Volume, by material and method

rhodonite (CaMn4Si5O15)
- lab: 11.68 Å³/atom (diffraction)
- calculated, r²SCAN+U: 11.8 Å³/atom

Mn2AlB2 MAB phase
- lab: 9.35 Å³/atom (diffraction)
- calculated, GGA-PBE: 9.065 Å³/atom
- calculated, HSE: 8.792 Å³/atom
- calculated, GGA-PBEsol: 8.833 Å³/atom
- calculated, SevenNet-0 (machine-learned potential): 9.103 Å³/atom
- calculated, r²SCAN: 8.908 Å³/atom

anti-ThCr2Si2-type Ce2BiO2
- lab: 22.35 Å³/atom (diffraction)
- calculated, r²SCAN: 21.89 Å³/atom
- calculated, MACE-MPA-0 (machine-learned potential): 21.23 Å³/atom
- calculated, r²SCAN+rVV10: 21.47 Å³/atom
- calculated, GGA-PBE: 21.33 Å³/atom

C2H2AgClN2S2 (P212121)
- lab: 15.69 Å³/atom (294 K, diffraction)
- calculated, r²SCAN+rVV10: 14.99 Å³/atom

CaAu2F12 (P-4m2)
- lab: 14.15 Å³/atom (diffraction)
- calculated, r²SCAN+rVV10: 15.59 Å³/atom

Ba2ZnV2O8 (P21/c)
- lab: 15.12 Å³/atom (diffraction)
- calculated, LAK: 15.57 Å³/atom
- calculated, PBE0: 15.33 Å³/atom
- calculated, GGA-PBE: 15.74 Å³/atom
- calculated, GGA-PBEsol: 14.88 Å³/atom
- calculated, r²SCAN: 15.21 Å³/atom

LiC3H2N7·H2O (P-1)
- lab: 9.96 Å³/atom (150 K, diffraction)
- calculated, r²SCAN+rVV10: 9.61 Å³/atom

C20H14N2S6 (P21/c)
- lab: 12.11 Å³/atom (271 K, diffraction)
- calculated, r²SCAN+D3(BJ)-ATM: 11.74 Å³/atom
- calculated, r²SCAN+D3(BJ): 11.59 Å³/atom
- calculated, HSE06+D3(BJ): 11.6 Å³/atom
- calculated, rVV10: 11.59 Å³/atom
- calculated, PET-MAD-S 1.6+D3(BJ) (machine-learned potential): 11.53 Å³/atom

NdPt3B (P4mm)
- lab: 16.06 Å³/atom (diffraction)
- calculated, GGA-PBE: 16.69 Å³/atom
- calculated, r²SCAN: 16.42 Å³/atom

CrGa (R-3m)
- lab: 13.78 Å³/atom (diffraction)
- calculated, r²SCAN: 14.91 Å³/atom
- calculated, GGA-PBEsol: 13.41 Å³/atom

C5H5CuIN3O2 (P21/c)
- lab: 12.76 Å³/atom (296 K, diffraction)
- calculated, r²SCAN+rVV10: 11.4 Å³/atom

C5H11N3S (P21/c)
- lab: 9.62 Å³/atom (220 K, diffraction)
- lab: 9.18 Å³/atom (213 K, diffraction)
- calculated, r²SCAN+rVV10: 8.58 Å³/atom